Crystal, Symmetry, Theory, Remark, Result, experiment
GdOsH4, "C222_1, No. 20", r2SCAN meta-GGA, the magnetic order is undecided, largest atomic magnetic moment 6.89 μB; saturation magnetisation μ_0M_s 1.49 T; unsigned degree of spin polarisation at EF 17 %; FM stabilisation energy against the most favourable competing order 1 meV per magnetic atom, -
YNiO3 (yttrium nickelate), "C2/m, No. 12", r2SCAN+U, -, largest atomic magnetic moment 1.44 μB; saturation magnetisation μ_0M_s 0.22 T; unsigned degree of spin polarisation at EF 100 %; FM stabilisation energy against the most favourable competing order 29.9 meV per magnetic atom, "YNiO3 (monoclinic distorted perovskite, insulating state, P21/c): ordered moment 1.4 μB (powder, for Ni)"
CrSCl (chromium thiochloride), "Pmn2_1, No. 31", r2SCAN+rVV10, -, largest atomic magnetic moment 2.78 μB; saturation magnetisation μ_0M_s 0.62 T; FM stabilisation energy against the most favourable competing order 3.1 meV per magnetic atom, -
LiMn2FeO6, "R3, No. 146", r2SCAN+U, -, largest atomic magnetic moment 3.90 μB; saturation magnetisation μ_0M_s 0.12 T; FM stabilisation energy against the most favourable competing order -75 meV per magnetic atom, -
AmCl3, P63/m, r2SCAN meta-GGA, -, largest atomic magnetic moment 5.84 μB; saturation magnetisation μ_0M_s 0.69 T; FM stabilisation energy against the most favourable competing order 2 meV per magnetic atom, -
MgMn2Bi2, "P-3m1, No. 164", r2SCAN meta-GGA, -, largest atomic magnetic moment 4.32 μB; saturation magnetisation μ_0M_s 0.00 T; FM stabilisation energy against the most favourable competing order -194 meV per magnetic atom, -
L21 Au2MnAl, -, r2SCAN meta-GGA, -, largest atomic magnetic moment 4.10 μB; saturation magnetisation μ_0M_s 0.75 T; unsigned degree of spin polarisation at EF 31 %; FM stabilisation energy against the most favourable competing order 5 meV per magnetic atom, "saturation magnetisation 0.406 T (low temperature, T to 0 K)"
CrSeS, "C2/m, No. 12", r2SCAN+rVV10, -, largest atomic magnetic moment 2.78 μB; saturation magnetisation μ_0M_s 0.00 T; FM stabilisation energy against the most favourable competing order -27.2 meV per magnetic atom, -
Li3MnOF3, "P4/mmm, No. 123", r2SCAN+U, -, largest atomic magnetic moment 4.14 μB; saturation magnetisation μ_0M_s 0.00 T; FM stabilisation energy against the most favourable competing order -80 meV per magnetic atom, -
perovskite YTiO3, -, r2SCAN+U, -, largest atomic magnetic moment 0.68 μB; saturation magnetisation μ_0M_s 0.20 T; FM stabilisation energy against the most favourable competing order 5 meV per magnetic atom, "ordered moment 0.753 μB (for Ti, 2 K, neutron powder diffraction), saturation moment per atom 0.16 μB (orthorhombic GdFeO3-type perovskite, single crystal, magnetometry)"
BaHoCu2O5, "P4/mmm, No. 123", r2SCAN meta-GGA, 4f moments left out, largest atomic magnetic moment 0.64 μB; saturation magnetisation μ_0M_s 0.00 T; unsigned degree of spin polarisation at EF 0.0 %; FM stabilisation energy against the most favourable competing order -70 meV per magnetic atom, -
Ca2La3Ge3, P63/mcm, r2SCAN meta-GGA, -, largest atomic magnetic moment 0.08 μB; unsigned degree of spin polarisation at EF 48 %, -